Within GGA-PBEsol, wurtzite ZnTe (space group P63mc) (at 4 GPa) is found to have a unit-cell parameter a of 4.182 Å, a c of 6.899 Å, a density of 6.134 g/cm^3, a mean nearest-neighbour (NN) spacing of 2.569 Å, a shortest Zn–X distance (X in the first shell) of 2.569 Å and a longest Zn–X distance (X = first-shell neighbor) of 2.572 Å. As measured, ZnTe (hexagonal high-temperature form, P63mc) at ambient pressure has a = 4.31, c = 7.09 Å (high-temperature form, above 430 C). As measured, ZnTe (zincblende, F-43m) at ambient pressure has a density of 5.636 g/cm³.
Within GGA-PBE, anatase titanium dioxide (space group #141) (+1.2% biaxial strain in the (001) plane) is found to have a cell volume per atom of 12 Å^3/atom. Measurements on unstrained TiO2 (I41/amd) find a volume of 12.01 Å³/atom (diffraction).
Within GGA-PBEsol, CsRbBr$_{2}$ (space group #123) (on the lattice of CsRbCl2) is found to have a mean nearest-neighbour (NN) spacing of 3.456 Å and an average distance from the Br site to its 8 nearest neighbors of 3.456 Å.
PdWS$_{2}$Se$_{2}$ (space group #10) was studied in rev-vdW-DF2, where its cell volume per atom equals 20 Å^3/atom.
Within GW (G0W0@LDA), rhombohedral RbGeI3 (space group R3m) is found to have a theoretical direct band gap of 1.519 eV.
Within GGA-PBE, Tm$_{3}$Mn$_{3}$C (space group #14) is found to have a formation energy from the elements of 0.0 eV/atom.
Mo$_{3}$CrN$_{4}$ (space group #10) was studied in GGA-PBE (remark: doubtful), where its cell volume per atom equals 10 Å^3/atom.
Within GGA-PBEsol, Fe$_{3}$AlGe (space group #221) (remark: doubtful) is found to have an electronic density of states near the Fermi level (within about 0.2 eV) of 1.076 states/eV per atom.
β-stannous fluoride (space group #19) was studied in DFT-LDA (remark: doubtful: it includes the strain energy of another functional's geometry), where its formation energy from the elements equals -2.4 eV/atom. Measurements on SnF2 (C2/c) find a formation enthalpy of -672.1 kJ/mol (at 298 K, by solution calorimetry).
SnSi$_{2}$O$_{6}$ (space group #5) (+1.6% biaxial strain in the (001) plane) was studied in PBE0@PBE, where its theoretical bandgap energy equals 6.0 eV.
Fe$_{2}$Au$_{3}$ (space group #139) was studied in EAM (force field) (remark: without LO-TO splitting), where its highest-frequency Γ mode without LO–TO splitting equals 200 cm-1.
Sc$_{5}$InN$_{6}$ (space group #10) was studied in GGA-PBEsol, where its wavenumber of the lowest-lying optical phonon at the Brillouin zone centre (negative if imaginary) equals 126.3 cm-1.
beta-hafnium nitride chloride (+1% biaxial strain in the (0001) plane) was studied in r²SCANh, where its theoretical bandgap energy equals 3.2 eV. Experimentally, unstrained HfNCl (β, R-3m) has a band gap of 3.5 eV (indirect, approximate).
Within GGA-PBEsol, TeSO6 (space group I4/mmm) (at 7.5 GPa) is found to have a theoretical bandgap energy of 0.0 eV.
Within PET-OMat-S (machine-learned potential), HfZrNbN$_{3}$ (space group #44) is found to have a formation energy from the elements of -1.6 eV/atom.
MgCd$_{2}$HgS$_{4}$ (space group #38) was studied in PET-MAD-S 1.6 (machine-learned potential), where its Hill-averaged shear modulus G$_{H}$ equals 15.50 GPa and its isotropic Young's modulus in the Voigt–Reuss–Hill (VRH) scheme equals 42.71 GPa.